With DFT (LDA), we obtain for wurtzite GaN with La on 33.3% of the cation sites ((0001) film at -1% biaxial strain, one quasi-random Ga32La16N48 cell) (remark: not checked against measurements) a lattice constant a of 3.361 Å and a lattice constant c of 5.516 Å. With r2SCAN+rVV10, we obtain for rs-AlN with 4.17 cation% Ca and 4.17 cation% Hf (0 GPa, Al44Ca2Hf2N48 quasirandom supercell, single configuration) (remark: not checked against measurements) a lattice constant a of 4.105 Å. With DFT (LDA), we obtain for a rutile cell of 8 TiO2 formula units in which tin replaces 1 of the titanium atoms (commensurately strained (110) film on IrO2, P1 structure, indexed on the ideal rutile cell with a ≤ b) (remark: not checked against measurements) a lattice constant a of 4.463 Å, a lattice constant b of 4.463 Å, a lattice constant c of 3.140 Å, a volume per formula unit of 31.27 Å³ and a largest deviation of a cell angle from 90° of 0.6 degrees. Calculations on YCd3 (space group Fm-3m) with RPBE yield a lattice constant a of 7.300 Å. In experiments on it, a = 7.412 Å (diffraction). With DFT-PBEsol, we obtain for polar orthorhombic (Pca21) ZrO2 with In on 6.25% of the cation sites and compensating vacancies on 1.56% of the O sites ((001) film at +2% biaxial strain, one quasi-random Zr30In2O63 cell) (remark: not checked against measurements) a lattice constant a of 5.362 Å, a lattice constant b of 5.161 Å and a lattice constant c of 5.027 Å. With DFT-r2SCAN, we obtain for w-Al0.83Sc0.17N with mutually compensating cation and nitrogen vacancies (2.08% and 2.08% of the respective sublattices) (0 GPa, Al39Sc8N47 quasirandom supercell, single configuration) a lattice constant a of 3.189 Å and a lattice constant c of 5.007 Å. Calculations on Gd-doped layered hexagonal Al0.75Sc0.25N (8.33% of cation sites, layers held flat) (0 GPa, Al32Sc12Gd4N48 quasirandom supercell, single configuration) with r2SCAN+rVV10 (remark: not checked against measurements) yield a lattice constant a of 3.457 Å and a lattice constant c of 4.364 Å. Calculations on layered hexagonal Al0.75Sc0.25N kept flat, O substituting on 12.5% of the anion sites, with vacancies on 4.17% of the cation sites compensating (0 GPa, Al34Sc12N42O6 quasirandom supercell, single configuration) with r2SCAN+rVV10 (remark: not checked against measurements) yield a lattice constant a of 3.402 Å and a lattice constant c of 4.217 Å.